DFT results

inverse trirutile V₂WO₆ (001) (4.3 Å thick film) was studied in GGA-PBEsol, where its magnetization M equals 0.4 Bohr magnetons per atom.
Within GGA-PBEsol, ordered CoNiGe₀.₅Si₁.₅ (110) in Fmm2 (4.4 Å thick film) is found to have a magnetization M of 0.0 Bohr magnetons per atom.
RhMnP (010) in Pnma (3.6 Å thick film) was studied in GGA-PBEsol, where its magnetization M equals 1.1 Bohr magnetons per atom.
Zn₂Ni₃Mn (10-10) in P-3m1 (7.0 Å thick film) was studied in r²SCAN, where its magnetization M equals 0.8 Bohr magnetons per atom.
Within HSE, CoCaF₄ (001) in I4₁/a (10.9 Å thick film) is found to have a magnetization M of 0.5 Bohr magnetons per atom.
In the lab, CrTe2 (P-3m1) shows a saturation moment per atom of 0.5667 μB. 1T-CrTe2 in P-3m1 was studied in HSE, where its magnetization M equals 0.9 Bohr magnetons per atom.
The (100) surface of UFe2CSi in Cmcm (5.5 Å film) was studied in GGA-PBEsol (remark: doubtful), where its magnetization M equals 0.4 Bohr magnetons per atom.
Within r²SCAN+D3(BJ), a two-dimensional structure of Pt₃V₂Se₅Te₅ in Cm (2-layer slab) is found to have a magnetization M of 0.1 Bohr magnetons per atom.
Within r²SCAN, CoCrV₂ (110) in P4/mmm (8.1 Å thick film) (remark: doubtful) is found to have a magnetization M of 0.4 Bohr magnetons per atom.
Within r²SCAN, Co₂IrTi₃ (10-10) in P-3m1 (7.3 Å thick film) (remark: doubtful) is found to have a magnetization M of 0.1 Bohr magnetons per atom.
When UAsS (P4/nmm) is measured, the saturation moment per atom is 0.39 μB (4.2 K, spontaneous moment from easy-axis magnetisation). UAsS in I4/mmm was studied in HSE, where its magnetization M equals 0.9 Bohr magnetons per atom.
Within MS0, the (11-20) surface of Co2AgAl4 in R-3m (5.6 Å film) is found to have a magnetization M of 0.4 Bohr magnetons per atom.
CrLaAs₂ (11-20) in R-3m (8.0 Å thick film) was studied in WC, where its magnetization M equals 0.8 Bohr magnetons per atom.
Within GGA-PBEsol, ordered Mn₂Ga₀.₅Al₂.₅ (100) in C2/m (17.7 Å thick film) is found to have a magnetization M of 0.8 Bohr magnetons per atom.
vanadium trichloride in R-3 was studied in rev-vdW-DF2, where its magnetization M equals 0.5 Bohr magnetons per atom.
A two-dimensional structure of MnGeTe₃ in R-3 (2-layer slab) was studied in r²SCAN, where its magnetization M equals 0.8 Bohr magnetons per atom.
FeCrNbTa (110) in P4mm (8.6 Å thick film) was studied in GGA-PBEsol, where its magnetization M equals 0.3 Bohr magnetons per atom.
CrCuCoS₄ in P222 was studied in r²SCAN+rVV10 (remark: doubtful), where its magnetization M equals 0.3 Bohr magnetons per atom.
A (11-20) film of CuO2Br (about 9 Å thick (on the ordered crystal's own axes)) was studied in r²SCAN, where its magnetization M equals 0.3 Bohr magnetons per atom.
CoCuPt2NiAl5 in Amm2 was studied in r²SCAN, where its magnetization M equals 0.1 Bohr magnetons per atom.
Mn₂CrC (110) in Cmcm (7.6 Å thick film) was studied in r²SCAN (remark: doubtful), where its magnetization M equals 0.9 Bohr magnetons per atom.
Within r²SCAN+D3(BJ), RuCs₄O₄ (100) in I4/m (8.5 Å thick film) (remark: not the ground state) is found to have a magnetization M of 0.2 Bohr magnetons per atom.
Within WC, MoKRbCl₄Br₂ in C2 is found to have a magnetization M of 0.2 Bohr magnetons per atom.
Within GGA-PBEsol, barium vanadium trisulfide (110) in C222₁ (5.7 Å thick film) is found to have a magnetization M of 0.1 Bohr magnetons per atom.
Within r²SCAN, Co₃Fe₂Mn (110) in P4/mmm (8.0 Å thick film) is found to have a magnetization M of 2.4 Bohr magnetons per atom.
Within HSE, CoCuBaF₆ in C2 is found to have a magnetization M of 0.4 Bohr magnetons per atom.
MoGeO₄ in I4₁md was studied in MS1, where its magnetization M equals 0.3 Bohr magnetons per atom.
Within GGA-PBEsol, NiPdCo₄ in P-6m2 is found to have a magnetization M of 1.3 Bohr magnetons per atom.
Au₆PdCoMn in Cm was studied in rVV10, where its magnetization M equals 0.7 Bohr magnetons per atom.
GaCo₄Mn₃ (100) in I4/mmm (7.9 Å thick film) was studied in HSE, where its magnetization M equals 2.2 Bohr magnetons per atom.
Within GGA-PBEsol, Ni₄Pt₄Fe (110) in I4/mmm (11.1 Å thick film) is found to have a magnetization M of 0.8 Bohr magnetons per atom.
PdCo₄Fe₅ (101) in P4/m (10.4 Å thick film) was studied in r²SCAN+rVV10, where its magnetization M equals 2.3 Bohr magnetons per atom.